Computed values

GGA-PBE predicts that Ni5Au3 in I4/mmm (under biaxial strain of -2% in the (110) plane) has a theoretical E_gap of 0.00 eV.
PET-MAD-S 1.6+D3(BJ) (machine-learned potential) gives ordered In0.5Ga0.25Al0.25As in Pmm2 a Debye temperature ΘD from the average sound velocity of 280.8 K.
PET-MAD-S 1.6 (machine-learned potential) predicts that TaW in Imma has an arithmetic mean of the Voigt and Reuss shear moduli of 70.30 GPa, a Young's modulus E in the Hill approximation of 186.9 GPa, a Poisson's ratio νH in the Hill approximation of 0.330, a longitudinal wave velocity of the polycrystalline aggregate of 3.927 km s⁻¹, a transverse elastic wave velocity in the polycrystal of 1.979 km s⁻¹ and a Debye temperature ΘD from the average sound velocity of 257.6 K.
GGA-PBEsol gives ScIn3O6 in R3 a length of lattice vector a of 5.464 Å, a length of lattice vector c of 14.50 Å, a crystallographic density Dx of 6.449 g/cm3 and a mean NN distance of 2.104 Å.
GGA-PBE predicts that SrGdCu10 in P6/mmm has a length of lattice vector a of 5.170 Å, a length of lattice vector c of 8.174 Å, a crystallographic density Dx of 7.725 g/cm3 and a mean NN distance of 2.597 Å.
LDA predicts that Sr2HfRuO6 in I4/m (remark: doubtful) has a largest atomic spin magnetic moment of 1.343 μ_B.
PET-OMAD-S (machine-learned potential) predicts that ordered Cs3Cd0.5Zn0.5Br5 in I-42m (remark: without LO-TO splitting) has a maximum zone-center phonon frequency (no LO-TO splitting) of 218 cm^-1.
GGA-PBEsol gives fcc In an average DOS within approximately ±0.2 eV of the Fermi level of 0.427 states/eV per atom, an average Fermi velocity of 15.01 10⁵ m/s, an elastic constant C11 of 44.10 GPa, an elastic constant C12 of 44.96 GPa and an elastic constant C44 of 10.85 GPa.
rev-vdW-DF2 predicts that CaPbCl4 in P4/nmm has a crystallographic density Dx of 4.088 g/cm3, a mean NN distance of 2.793 Å, a length of lattice vector a of 5.406 Å, a length of lattice vector c of 10.81 Å and a mean bond length between the Pb site and its 5 nearest neighbours of 2.815 Å.
GGA-PBEsol gives PtHgO2 in P21/c a theoretical direct band gap of 0.959 eV.
GGA-PBEsol predicts that ordered Mn3Si0.5Sn0.5C in P4/mmm (under biaxial strain of +2.4% in the (001) plane) has a length of lattice vector a of 5.492 Å, a length of lattice vector c of 3.727 Å, a crystallographic density Dx of 7.394 g/cm3, a mean NN distance of 2.059 Å, a minimum distance from Si to its nearest neighbors of 2.615 Å and a distance from silicon to the furthest atom in its first coordination sphere of 2.746 Å.
GGA-PBEsol gives LaMnSi2 in Cmcm (under biaxial strain of -3% in the (100) plane) a length of lattice vector a of 4.220 Å, a unit-cell parameter b of 16.99 Å, a length of lattice vector c of 3.872 Å, a crystallographic density Dx of 5.982 g/cm3, a mean NN distance of 2.497 Å and a minimum distance from La to its nearest neighbors of 3.069 Å. Experiment gives LaMnSi2 (Cmcm) a = 4.191, b = 17.68, c = 4.073 Å (powder X-ray diffraction, on the paper's own axes).